r²SCAN gives YScO$_{3}$ [Ibca, orthorhombic] a volume of 13.4 Å3/atom. r²SCAN gives C14 ZrAl$_{2}$ a volume of 17.6 Å3/atom. HSE06+D3 gives K$_{3}$Cr$_{4}$F$_{12}$ [R$\bar{3}$, rhombohedral] a volume of 14.3 Å3/atom. PBE predicts that Na2O2 [Immm] has a volume of 13.6 Å3/atom. In experiments on Na2O2 (P-62m), the volume is 12.40 Å³/atom (diffraction). PBE predicts that Na$_{2}$Pd [I4/mcm, tetragonal] (non-spin-polarized) has a volume of 24.1 Å3/atom. r²SCAN predicts that La$_{2}$MgZrO$_{6}$ [P2$_{1}$/c, monoclinic] has a volume of 13.3 Å3/atom. r²SCAN gives SrAg$_{4}$As$_{2}$ [R$\bar{3}$m, rhombohedral] a volume of 21.0 Å3/atom. r2SCAN+rVV10 predicts that double perovskite Sr$_{2}$CrOsO$_{6}$ [R$\bar{3}$, rhombohedral] has a volume of 11.8 Å3/atom. r²SCAN gives CsReO$_{3}$S [Pnma, orthorhombic] a volume of 23.4 Å3/atom. r2SCAN+rVV10 predicts that AgGaCl$_{6}$ [P2/c, monoclinic] has a volume of 27.1 Å3/atom. PBE gives Nb$_{3}$PtB$_{4}$ [Pmmm, orthorhombic] (non-spin-polarized) a volume of 11.2 Å3/atom. r²SCAN gives La$_{3}$MnN$_{4}$H [I4/mcm, tetragonal] a volume of 14.5 Å3/atom. r2SCAN+rVV10 gives K4SBr2 [R-3m] a volume of 34.4 Å3/atom. r²SCAN gives CsSbF6 [Fm-3m] a volume of 29.3 Å3/atom. In the lab, CsSbF6 (R-3) shows a volume of 18.62 Å³/atom (diffraction). r²SCAN predicts that CdGa$_{2}$S$_{4}$ [P$\bar{4}$2c, tetragonal] has a volume of 22.4 Å3/atom. In the lab, CdGa2S4 (I-4) shows a volume of 22.37 Å³/atom (diffraction). r²SCAN gives K$_{2}$PdF$_{4}$ [I4/mmm, tetragonal] a volume of 18.2 Å3/atom. r2SCAN+U gives Li$_{2}$Mn$_{2}$O$_{5}$ [C2/m, monoclinic] a volume of 9.1 Å3/atom. r2SCAN+rVV10 gives Na$_{2}$LiBe$_{3}$As$_{3}$ [P$\bar{6}$m2, hexagonal] a volume of 17.8 Å3/atom. r²SCAN predicts that ordered Cs$_{0.75}$Li$_{0.25}$Sn [P2$_{1}$, monoclinic] has a volume of 46.5 Å3/atom. r²SCAN predicts that CeB$_{6}$ [Pm$\bar{3}$m, cubic] has a volume of 10.1 Å3/atom. In the lab, CeB6 (Pm-3m) shows a volume of 10.12 Å³/atom (165 K, diffraction). r²SCAN predicts that Na$_{2}$RuTaO$_{6}$ [P2$_{1}$/c, monoclinic] has a volume of 11.2 Å3/atom. r2SCAN+rVV10 gives YCuS$_{2}$ [P2$_{1}$2$_{1}$2$_{1}$, orthorhombic] a volume of 19.8 Å3/atom. In the lab, YCuS2 (Pnma) shows a volume of 21.06 Å³/atom (diffraction). PBE predicts that Ca$_{6}$YIr$_{2}$ [C2/c, monoclinic] has a volume of 31.0 Å3/atom. r²SCAN gives La$_{2}$Zn$_{9}$Al$_{8}$ [R$\bar{3}$m, rhombohedral] a volume of 17.2 Å3/atom. r²SCAN predicts that NaPd$_{2}$GaO$_{6}$ [Cmcm, orthorhombic] has a volume of 13.2 Å3/atom. r2SCAN+rVV10 predicts that CsVBr3 [P63/mmc] has a volume of 30.6 Å3/atom. Measurements on it find a volume of 31.36 Å³/atom (diffraction). r2SCANh predicts that Au3In(CN)6 [P-31m] has a volume of 20.0 Å3/atom. r²SCAN predicts that ordered K$_{1.5}$Na$_{0.5}$PtC$_{2}$ [P6$_{3}$mc, hexagonal] has a volume of 22.4 Å3/atom. r2SCAN+D4 predicts that P$_{4}$O$_{10}$ [I$\bar{4}$3m, cubic] has a volume of 16.6 Å3/atom. Measurements on P4O10 (Pnma) find a volume of 11.69 Å³/atom (diffraction). PBE gives SrCO$_{3}$ [Pnma, orthorhombic] a volume of 14.9 Å3/atom. In the lab, SrCO3 (Pnma) shows a volume of 12.95 Å³/atom (diffraction). r2SCAN+rVV10 predicts that ZnSeO3·H2O [P21/c] has a volume of 10.7 Å3/atom. r2SCAN+D4 gives Li$_{3}$MoCl$_{6}$ [R3m, rhombohedral] a volume of 19.9 Å3/atom.